Calculated properties

Hf4Co7Ge6 (Im-3m), -3% biaxial strain in the (001) plane | PBE | mass density: 11.16 g/cm3 | mean nearest-neighbour (NN) spacing: 2.456 angstrom | minimum first-shell distance around Ge: 2.364 angstrom | longest Ge–X distance (X = first-shell neighbor): 2.566 angstrom | strain along the (001) plane normal: 2.539 %
B2NSb (P3m1) | rev-vdW-DF2 | mass density: 4.704 g/cm3 | mean nearest-neighbour (NN) spacing: 2.064 angstrom | lattice parameter a: 2.745 angstrom | unit-cell parameter c: 25.55 angstrom | average first-shell bond length around the Sb site: 2.599 angstrom
O6Si2Zr (C2) | PBE | mass density: 2.748 g/cm3 | mean nearest-neighbour (NN) spacing: 1.667 angstrom | lattice parameter a: 9.977 angstrom | b: 5.003 angstrom | unit-cell parameter c: 5.898 angstrom | lattice angle β of the conventional cell: 91.81 deg
Mg2O6SiSn (Cc) | PBEsol | mass density: 4.206 g/cm3 | mean nearest-neighbour (NN) spacing: 1.827 angstrom | lattice parameter a: 9.864 angstrom | b: 9.220 angstrom | unit-cell parameter c: 5.236 angstrom | lattice angle β of the conventional cell: 104.9 deg
Ga2N4ScY (Pm) | PBEsol | mass density: 5.084 g/cm3 | mean nearest-neighbour (NN) spacing: 1.998 angstrom | lattice parameter a: 5.157 angstrom | b: 3.422 angstrom | unit-cell parameter c: 6.095 angstrom | lattice angle β of the conventional cell: 90.19 deg
rocksalt OZn (Fm-3m) | PBE | mass density: 6.676 g/cm3 | mean nearest-neighbour (NN) spacing: 2.163 angstrom | lattice parameter a: 4.326 angstrom | avg. NN distance at the Zn site (6 neighbors): 2.163 angstrom; vs experiment: density 6.91 g/cm³ (rock salt), a = 4.275 Å (rocksalt, high-pressure phase, zero-pressure cell, X-ray diffraction)
Ce2Sb (I4/mmm) | PBE | mass density: 7.574 g/cm3 | mean nearest-neighbour (NN) spacing: 3.209 angstrom | lattice parameter a: 4.469 angstrom | unit-cell parameter c: 17.65 angstrom | average first-shell bond length around the Ce site: 3.235 angstrom; vs experiment: a = 4.538, c = 17.861 Å (293 K, diffraction)
Mg7Mn (Fm-3m) | PBE (remark: not the ground state) | mass density: 2.178 g/cm3 | mean nearest-neighbour (NN) spacing: 3.119 angstrom | lattice parameter a: 8.821 angstrom | avg. NN distance at the Mn site (12 neighbors): 3.119 angstrom
Pt (Fm-3m) | LDA (remark: doubtful) | mass density: 22.02 g/cm3 | mean nearest-neighbour (NN) spacing: 2.750 angstrom | avg. NN distance at the Pt site (12 neighbors): 2.750 angstrom; vs experiment: density 21450 kg/m³, or 21.45 g/cm³ (cubic, 293 K)
Ge2LuMgY (Cmmm) | PBEsol | mass density: 6.833 g/cm3 | mean nearest-neighbour (NN) spacing: 2.720 angstrom | lattice parameter a: 10.01 angstrom | b: 10.14 angstrom | unit-cell parameter c: 4.151 angstrom | avg. NN distance at the Y site (15 neighbors): 3.311 angstrom
ordered Cd0.8Mg0.2Se (I-4m2) | r²SCAN | mass density: 5.090 g/cm3 | mean nearest-neighbour (NN) spacing: 2.632 angstrom | lattice parameter a: 4.318 angstrom | unit-cell parameter c: 30.40 angstrom | avg. NN distance at the Mg site (4 neighbors): 2.577 angstrom
LaRu2Si2 (I4/mmm) | PBEsol | mass density: 7.597 g/cm3 | mean nearest-neighbour (NN) spacing: 2.546 angstrom | lattice parameter a: 4.199 angstrom | unit-cell parameter c: 9.849 angstrom | avg. NN distance at the La site (18 neighbors): 3.285 angstrom; vs experiment: a = 4.22, c = 9.951 Å (diffraction)
fcc Ti | PBE | mass density: 4.570 g/cm3 | mean nearest-neighbour (NN) spacing: 2.908 angstrom | lattice parameter a: 4.113 angstrom | minimum Ti–neighbor distance d_min: 2.908 angstrom; vs experiment: Ti (fcc, Fm-3m): a = 4.116 Å (film, nanostructure, nanocrystalline, ECR plasma sputtered on NaCl, X-ray and electron diffraction); Ti (α (hcp), P63/mmc): density 4.54 g/cm³ (293 K)
In3N6Sc2Y (Cm) | PBE | mass density: 6.543 g/cm3 | mean nearest-neighbour (NN) spacing: 2.302 angstrom | lattice parameter a: 17.03 angstrom | b: 3.330 angstrom | unit-cell parameter c: 5.764 angstrom | lattice angle β of the conventional cell: 109.4 deg
B4 MgS | PBE | mass density: 2.030 g/cm3 | mean nearest-neighbour (NN) spacing: 2.463 angstrom | lattice parameter a: 4.051 angstrom | unit-cell parameter c: 6.486 angstrom | avg. NN distance at the Mg site (4 neighbors): 2.465 angstrom; vs experiment: MgS (NaCl type, Fm-3m): density 2.66 g/cm³
GaO4Sb (P3121) | PBE | mass density: 4.297 g/cm3 | mean nearest-neighbour (NN) spacing: 1.866 angstrom | lattice parameter a: 5.297 angstrom | unit-cell parameter c: 12.19 angstrom | avg. NN distance at the Sb site (4 neighbors): 1.903 angstrom; vs experiment: GaO4Sb (tetragonal, P42/mnm): density 6.54 g/cm³ (powder, experimental density)
AlCuTi (P3m1) | PBE | mass density: 5.107 g/cm3 | mean nearest-neighbour (NN) spacing: 2.691 angstrom | lattice parameter a: 2.779 angstrom | unit-cell parameter c: 6.730 angstrom | avg. NN distance at the Cu site (12 neighbors): 2.744 angstrom
L12 In3Sc | PBEsol | mass density: 7.308 g/cm3 | mean nearest-neighbour (NN) spacing: 3.151 angstrom | lattice parameter a: 4.456 angstrom | avg. NN distance at the In site (12 neighbors): 3.151 angstrom; vs experiment: a = 4.46 Å (diffraction)
Mg3ZnTe4 (Pm-3m) | PBE | mass density: 5.166 g/cm3 | mean nearest-neighbour (NN) spacing: 2.965 angstrom | lattice parameter a: 5.930 angstrom | avg. NN distance at the Te site (6 neighbors): 2.965 angstrom
Ag2Au4Pd3Sb3 (P3m1) | PBE | mass density: 10.21 g/cm3 | mean nearest-neighbour (NN) spacing: 2.706 angstrom | lattice parameter a: 4.370 angstrom | unit-cell parameter c: 16.61 angstrom | average first-shell bond length around the Ag site: 2.808 angstrom
fcc Ru | PBE | mass density: 12.13 g/cm3 | mean nearest-neighbour (NN) spacing: 2.695 angstrom | lattice parameter a: 3.811 angstrom | avg. NN distance at the Ru site (12 neighbors): 2.695 angstrom; vs experiment: Ru (hcp, P63/mmc): density 12.3 g/cm³ (293 K)
InAl5Sb2As4 (Pmm2) | PBEsol | mass density: 4.263 g/cm3 | mean nearest-neighbour (NN) spacing: 2.525 angstrom | lattice parameter a: 4.170 angstrom | b: 4.183 angstrom | unit-cell parameter c: 17.70 angstrom | avg. NN distance at the Sb site (4 neighbors): 2.660 angstrom
Co2MnPd (P21/m) | PBEsol | mass density: 10.07 g/cm3 | mean nearest-neighbour (NN) spacing: 2.416 angstrom | lattice parameter a: 5.149 angstrom | b: 2.555 angstrom | unit-cell parameter c: 7.444 angstrom | lattice angle β of the conventional cell: 109.9 deg
LiNbO3 (C2/m) | PBEsol | mass density: 4.109 g/cm3 | mean nearest-neighbour (NN) spacing: 1.968 angstrom | lattice parameter a: 5.026 angstrom | b: 9.624 angstrom | unit-cell parameter c: 5.047 angstrom | lattice angle β of the conventional cell: 101.8 deg; vs experiment: LiNbO3 (R3c): density 4.64 g/cm³ (298 K)